DFT results

PBEsol gives C2K2Pd (P-3m1) (with the lattice vectors of Rb2PdC2) (remark: doubtful) a mean electronic relative permittivity of 5.677 and a long-wavelength refractive index (mean over directions) of 2.383.
LDA predicts that Mo6PbS8 (R-3) (+1.5% biaxial strain in the (0001) plane) (remark: doubtful) has a density of states within about 0.4 eV of the Fermi level of 0.490 states/eV per atom.
optB88-vdW predicts that AlAsIn2Sb2 (I-4m2) has a calculated band gap of 0.00 eV.
RPBE gives RuNiCuAl (P4mm) a volume of 12.8 Å³/atom.
PBE+U predicts that Ni2O9Ta2V2 (P-3c1) has a magnetic moment of 0.00 μB/atom.
AM05 gives Ge3N8Si3 (P-6) (+1% uniaxial deformation along [0001], cell otherwise fixed) a calculated smallest direct gap of 3.132 eV.
PBEsol predicts that YMo4N5 (P4/mmm) (+3% uniaxial strain along [001], other dimensions held) has a density of states within about 0.2 eV of the Fermi level of 0.767 states/eV per atom, an energy relative to the unstrained cell of 13.40 meV/atom and a uniaxial stress, positive in tension of 8.328 GPa.
PBE gives GeSc2Te4 (I-4m2) a volume of 29.5 Å³/atom.
In experiments on unstrained K2S3 (Cmc21), the volume is 27.08 Å³/atom (diffraction). WC predicts that K2S3 (Cmc21) (-3% (001) biaxial strain) has a volume of 25.4 Å³/atom.
rev-vdW-DF2 predicts that scheelite SrWO4 (I41/a) (at 2.5 GPa) has a hole mass (harmonic mean over directions) of 2.348 m_e.
In experiments on AgMg (Pm-3m), the formation enthalpy is -36.9 kJ/mol (273 K, tin solution calorimetry). PET-MAD-S 1.6 (machine-learned potential) predicts that AgMg (Cmcm) has a formation energy of -0.15 eV/atom.
Measurements on SnO2 (P42/mnm) find a band gap of 3.8 eV (rutile, powder, UV-vis-NIR diffuse reflectance). r²SCAN gives rutile SnO2 (P42/mnm) a calculated band gap of 1.77 eV.
PET-MAD-S 1.6 (machine-learned potential) predicts that CGePb2 (P3m1) has an elastic constant C44 of 22.15 GPa.
MACE-MPA-0 (machine-learned potential) gives AlInO5Zn2 (P63/mmc) (+2% (0001) biaxial strain) a volume of 12.1 Å³/atom.
Experimentally, PdSi (Pnma) has a volume of 14.65 Å³/atom (diffraction). PBE predicts that MnP-type PdSi (Pnma) has a volume of 15.0 Å³/atom.
PBE predicts that L12 Al3Sc (-1.5% (001) biaxial strain) has a density of states within about 0.2 eV of the Fermi level of 0.322 states/eV per atom, a mean Fermi velocity of 7.257 10⁵ m/s, an energy relative to the unstrained cell of 5.084 meV/atom and a mean in-plane stress, positive in tension of -3.219 GPa.
HSE06@PBE predicts that MoO4W (P-6m2) has a calculated band gap of 1.20 eV.
PBE gives AgInOTe (P3m1) a density of states within about 0.2 eV of the Fermi level of 0.429 states/eV per atom and a mean Fermi velocity of 4.629 10⁵ m/s.
PBE gives In2GaAl3N6 (Cm) (-2.4% biaxial strain in the (001) plane) a volume of 12.1 Å³/atom.
r²SCAN gives InO3Sc (C2/m) a hole mass (harmonic mean over directions) of 2.727 m_e.
PBE gives Al2GaInN4 (P3m1) (+3% uniaxial deformation along [0001], cell otherwise fixed) a mean distance to the nearest neighbour of 1.968 Å, a shortest distance from Ga to its first shell of neighbours of 2.003 Å and a longest distance from Ga to its first shell of neighbours of 2.012 Å.
PBEsol predicts that GeSb2Se4 (I-4m2) has a volume of 25.4 Å³/atom.
PET-MAD-S 1.6 (machine-learned potential) gives Mo3N4Nb (P-3m1) a lowest optical phonon at the zone centre (negative if imaginary) of 70.85 cm⁻¹.
rev-vdW-DF2 predicts that H2NiO2 (P-3m1) (started as P-3m1) has a shear modulus (Hill average) of 41.29 GPa, a Young's modulus (Hill average) of 102.3 GPa, an elastic constant C11 of 172.6 GPa, an elastic constant C12 of 70.66 GPa, an elastic constant C13 of 28.79 GPa and an elastic constant C33 of 67.83 GPa.
PBEsol gives C2SiW (P3m1) (under 8 GPa) a density of states within about 0.4 eV of the Fermi level of 0.325 states/eV per atom.
PBE+U gives Mn4AuNi3O12 (Im-3) a largest spin moment on one atom of 3.390 μB.
PBE+D3(BJ) gives WSTe (R3m) (at 4 GPa) (remark: without LO-TO splitting) a highest zone-center phonon of 402 cm-1.
rev-vdW-DF2 gives Mo3NbSSe7 (P3m1) a density of states within about 0.4 eV of the Fermi level of 0.214 states/eV per atom.
PBE gives GaAlO3 (R3) (+1.5% biaxial strain in the (0001) plane) (remark: doubtful) a hole mass (harmonic mean over directions) of 2.381 m_e.
In experiments on SiO2 (P3221) at ambient pressure, the volume is 12.56 Å³/atom (diffraction). r²SCAN gives alpha-quartz SiO2 (P3221) (at 6 GPa) a volume of 11.2 Å³/atom.
PW91 gives CMo2NTi2 (I-4m2) a density of states within about 0.2 eV of the Fermi level of 0.826 states/eV per atom.
PBE0 gives MnS (R-3m) a calculated band gap of 3.58 eV.